DFT results

crystal, space group, system, functional, result, observed
chalcopyrite CdSiAs2, "I-42d, #122", +2% biaxial strain parallel to (100), PET-MAD-S 1.6 (machine-learned potential), softest optical mode frequency at q = 0 (negative if unstable) 55.20 cm-1, -
SnHfCu, "P63mc, #186", -, r²SCAN, bulk resistivity at room temperature 31.8 micro-ohm cm, -
columbite-type Nb2MgO6, -, -, MACE-MPA-0 (machine-learned potential), average volume per atom 12.0 Å³ per atom, volume 11.31 Å³/atom (diffraction)
CoB2, "Pmmn, #59", -, r²SCAN, calculated electronic band gap 0.00 eV, -